At the r2SCAN meta-GGA level, tetragonal BeZnS2 [P-4m2, no. 115] (uniaxial strain ∥ [100]: -1.2%) shows a m_h* (harmonic average over directions) of 0.459 m_e. According to GGA-PBEsol, tetragonal AgZn2 [I4/mcm, no. 140] has a density ρ of 8.020 g/cm3, a mean distance to the closest neighbouring atom of 2.596 Å, a cell parameter a of 6.074 Å, a c of 5.357 Å and an average distance from the Zn site to its 15 nearest neighbors of 3.045 Å. At the PET-OMAD-S (machine-learned potential) level, quartz (silicon(IV) oxide) [P3_121, no. 152] (P = 4 GPa) shows a cell volume per atom of 11.7 Å³ per atom. In experiments on SiO2 (P3221) at ambient pressure, the volume is 12.56 Å³/atom (diffraction). According to GGA-PBE, ZnTe [F-43m] has an electron effective mass of 0.09 m_e. Experimentally, ZnTe (F-43m) has an electron mass of 0.13 m_e.